PET-OMAD-S (machine-learned potential) run on C40 chromium disilicide in P6₂22, 1.5 GPa finished: mean atomic volume = 11.5 Å³ per atom; vs experimental value: CrSi2 (P6422) at ambient pressure: volume 12.02 Å³/atom (diffraction)
GGA-PBEsol run on rhombohedral elemental antimony, biaxially strained by +1% in the (0001) plane (remark: doubtful: the k-mesh, or the interpolation on it, may be too coarse) finished: density of states N(E) averaged over approximately EF ± 0.2 eV = 0.068 states/eV per atom
GGA-PBEsol run on Hf₂Zr₂TiSe₁₀ in R3̄m finished: mean atomic volume = 20.7 Å³ per atom
GFN1-xTB (tight binding) run on Si₂GeSn in P3m1, 2 GPa finished: mean atomic volume = 24.3 Å³ per atom
AM05 run on lithium bismuthate (LiBiO₃) in R3̄c, fixed LiNbO₃ cell finished: theoretical lowest direct bandgap = 1.230 eV; vs experimental value: unstrained LiBiO3 (Pccn): optical gap 1.7 eV (diffuse reflectance)
HSE06@PBE run on SnSiO₄ in P2₁/c, biaxially strained by -1.2% in the (001) plane finished: theoretical lowest direct bandgap = 4.228 eV
MACE-MPA-0 (machine-learned potential) run on alpha-moly disilicide in I4/mmm, biaxially strained by +1.5% in the (110) plane finished: mean atomic volume = 13.9 Å³ per atom; vs experimental value: unstrained MoSi2 (I4/mmm): volume 13.42 Å³/atom (diffraction)
GGA-PBEsol run on In₃AlP₃As in P1 finished: ρ = 4.540 g/cm3, average nearest-neighbor distance = 2.450 angstrom, a-axis lattice constant = 7.118 angstrom, b-axis lattice constant = 7.126 angstrom, c-axis length = 8.243 angstrom
GGA-PBEsol run on YBaCuMnO₅ in P4mm finished: density of states N(E) averaged over approximately EF ± 0.2 eV = 0.229 states/eV per atom, degree of spin polarisation around EF = 67.13 %, largest local magnetic moment (spin contribution) = 3.294 μ_B
rev-vdW-DF2 run on ZrSn₂S₆ in C2/m, biaxially strained by -1.5% in the (001) plane finished: harmonic mean of the directional hole effective masses = 0.989 m_e, E_strained − E_unstrained = 4.853 meV atom⁻¹, average in-plane stress (tensile positive) = -2.191 GPa
GW (G0W0 from PBEsol) run on cubic BaZrO3 in Pm-3m, +2.25% uniaxial strain along [001] finished: theoretical lowest direct bandgap = 4.903 eV; vs experimental value: unstrained BaZrO3 (cubic perovskite, Pm-3m): smallest direct gap 4.89 eV (UV-visible transmittance)
GFN1-xTB (tight binding) run on InN in F-43m finished: shear modulus (VRH average) = 30.68 GPa, Hill-averaged Young's modulus = 81.32 GPa, total energy per atom referenced to the wurtzite (B4) structure = -9.37 meV atom⁻¹, Poisson's ratio (Hill) = 0.325, Vickers hardness HV from an empirical formula = 4.633 GPa, longitudinal sound speed in the polycrystalline material = 4.392 km s⁻¹; vs experimental value: InN (wurtzite, P63mc): Knoop hardness 1140 kgf/mm²
GLLB-SC run on Ga₃P₂As in Cc, -3% biaxial strain in (001), no Poisson relaxation (remark: doubtful) finished: conduction-band effective mass = 0.38 m_e
GGA-PBE run on rock-salt TaC in Fm-3m finished: mean atomic volume = 11.2 Å³ per atom; vs experimental value: volume 11.04 Å³/atom (diffraction)
DFT-LDA run on TaW₂ in Fmmm, biaxially strained by +0.75% in the (001) plane finished: mean atomic volume = 16.0 Å³ per atom
PBE+U run on PbBVO₅ in P3₁ finished: mean atomic volume = 13.7 Å³ per atom
PET-OMat-S (machine-learned potential) run on RuFe₃Si₄ in R3 finished: elastic stiffness constant C44 = 111.8 GPa, Poisson's ratio (Hill) = 0.263, longitudinal sound speed in the polycrystalline material = 7.323 km s⁻¹, transverse wave speed cT in a polycrystalline solid = 4.151 km s⁻¹, Debye temperature ΘD from the average sound velocity = 606.7 K
GLLB-SC run on Zn2STe in P-4m2, -2.25% biaxial strain in the (110) plane finished: conduction-band effective mass = 0.15 m_e
vdW-DF-cx run on hafnium titanate (HfTiO₄) in I4̄m2, 5 GPa finished: frequency of the lowest Γ-point optical mode (negative values denote imaginary frequencies) = -70.92 cm^-1
GGA-PBEsol run on TiPdSi₂ in Pmc2₁, biaxially strained by +1.5% in the (001) plane finished: distance from silicon to the furthest atom in its first coordination sphere = 2.824 angstrom, strain along the (001) plane normal = -2.043 %
GGA-PBE run on Hf₃CN₂ in Immm, fixed Ti₃CN₂ cell finished: theoretical bandgap energy = 0.00 eV
GGA-PBEsol run on TiTaAl₆ in Cmmm, biaxially strained by -2% in the (001) plane finished: density of states N(E) averaged over approximately EF ± 0.2 eV = 0.298 states/eV per atom, E_strained − E_unstrained = 13.66 meV atom⁻¹, average in-plane stress (tensile positive) = -7.214 GPa
GGA-PBEsol run on Rb₁₂IClBr₁₀ in C2/m, 4.5 GPa finished: conduction-band effective mass = 0.28 m_e
RPBE run on alpha-nickel sulphide in P6₃/mmc, +2% biaxial strain in (0001), no Poisson relaxation (remark: without LO-TO splitting) finished: ω_max(Γ) = 268 cm^-1; vs experimental value: unstrained NiS (R3m): highest zone-centre phonon 370 cm⁻¹ (Raman)
GGA-PBEsol run on Zr₃O in P6₃22, +1.5% biaxial strain in (101̄0), no Poisson relaxation finished: theoretical bandgap energy = 0.00 eV
r²SCAN run on RuWCN in P63mc finished: mean atomic volume = 10.5 Å³ per atom
GGA-PBE run on TiSnSe₄, 2D sheet, biaxial strain ε∥ = -1.5% finished: work function = 5.52 eV
PBE+D4 run on Ga2AlAs3 in P3m1, -1.6% biaxial strain in the (10-10) plane finished: mean atomic volume = 22.3 Å³ per atom
r²SCAN run on B2 SrCd (remark: doubtful) finished: mean atomic volume = 33.0 Å³ per atom; vs experimental value: volume 32.07 Å³/atom (diffraction)
PET-MAD-S 1.6 (machine-learned potential) run on GeCN₂O in P2₁, [100]–[010] shear strain: +2.25% finished: E_strained − E_unstrained = 1.724 meV atom⁻¹, shear stress = 2.536 GPa
MACE-MPA-0 (machine-learned potential) run on Ta₂MnFe in P4/mmm finished: elastic stiffness constant C44 = 94.15 GPa, Poisson's ratio (Hill) = 0.319, longitudinal sound speed in the polycrystalline material = 5.223 km s⁻¹, transverse wave speed cT in a polycrystalline solid = 2.694 km s⁻¹, Debye temperature ΘD from the average sound velocity = 370.3 K
GGA-PBEsol run on NaN3 in C2/m (remark: without LO-TO splitting) finished: ω_max(Γ) = 2250 cm^-1